First-principles data

Crystal, Space group, System, Functional, Remark, Result, experiment
tetragonal SiS2, I-42d, -0.5% uniaxial strain along [100], PET-OMat-S (machine-learned potential), -, wavenumber of the lowest-lying optical phonon at the Brillouin zone centre (negative if imaginary) 108.6 cm^-1, -
Ag2InBS4, "I-4, #82", -, DFT (r2SCAN), -, ρ_calc 4.819 g/cm³; average nearest-neighbor distance ⟨dNN⟩ 2.165 angstrom; a-axis lattice constant 5.659 angstrom; cell length c 10.10 angstrom; average of the 4 shortest interatomic distances from the In site 2.484 angstrom, -
Mg2ZnN2, "C2/m, #12", -, DFT (r2SCAN), without LO-TO splitting, highest Γ-point phonon frequency 687 cm^-1, -
LaMnSi3, I4mm, -, LAK, -, calculated energy gap 0.00 eV, -
Ti2Al, Cmcm, -, DFT (PBEsol), -, mean atomic volume 16.1 Å^3/atom, -
CuAl3, P-3m1, -, hybrid DFT (HSE06), doubtful: it includes the strain energy of another functional's geometry, enthalpy of formation -0.03 eV per atom, -
MnFeInGa, "Pmmm, #47", -, DFT (PBEsol), -, magnetic moment 1.15 μ_B/atom, -
TaRuPtCu, "Pmmm, #47", -, DFT (PBEsol), -, intrinsic resistivity at 300 K 10.3 micro-ohm cm, -
hexabromodisilane, "R-3, #148", 3 GPa, rVV10, -, calculated minimum direct energy gap 3.631 eV, -
2H-zinc sulfide, -, -, AM05, -, calculated minimum direct energy gap 2.184 eV, "band gap 3.91 eV (2H, 2 K, gap at Gamma)"
Zr2SSe2Te, "P3m1, #156", at the lattice parameters of Ge2SSe2Te, rev-vdW-DF2, -, density of states N(E) averaged over approximately EF ± 0.2 eV 0.308 states/eV per atom, -
RbCdBiI6, "P312, #149", 1.5 GPa, PET-MAD-S 1.6 (machine-learned potential), -, mean atomic volume 42.4 Å^3/atom, -
SrLaAuSTe2, "Cmcm, #63", -, hybrid DFT (HSE06), -, calculated energy gap 1.46 eV, -
Li3NbS3Te, R3m, -, DFT (r2SCAN), -, wavenumber of the lowest-lying optical phonon at the Brillouin zone centre (negative if imaginary) 60.63 cm^-1; ⟨ε∞⟩ 3.366; n∞ (orientational average) 1.835; Δn (ne − no) 0.101, -
Cd2Pb2AsP2Sb, "C2, #5", -, DFT (r2SCAN), -, mean atomic volume 30.0 Å^3/atom, -
PtSi, Cmcm, -, optB88-vdW, -, mean atomic volume 16.4 Å^3/atom, PtSi (Pnma): volume 14.79 Å³/atom (diffraction)